First-principles data

At the HSE level, the (110) surface of stishovite (SiO2) in P4_2/mnm (12.0 Å film) shows a computed smallest direct gap of 5.632 eV. Experiment gives bulk SiO2 (P42/mnm) an optical gap of 8.75 eV (single crystal, 290 K, optical absorption threshold).
At the HSE06@PBE level, an atomically thin sheet of monoclinic Bi4 S5 Se1 in Pm (3 layers) shows a computed smallest direct gap of 0.890 eV.
At the HSE06@PBE level, the (10-10) surface of 2H-GeC (5.6 Å film, hydrogen-capped) shows a computed smallest direct gap of 3.953 eV.
According to SCAN, a thin (110)-oriented layer of As1 In1 (about 13 Å thick) has a computed smallest direct gap of 0.661 eV.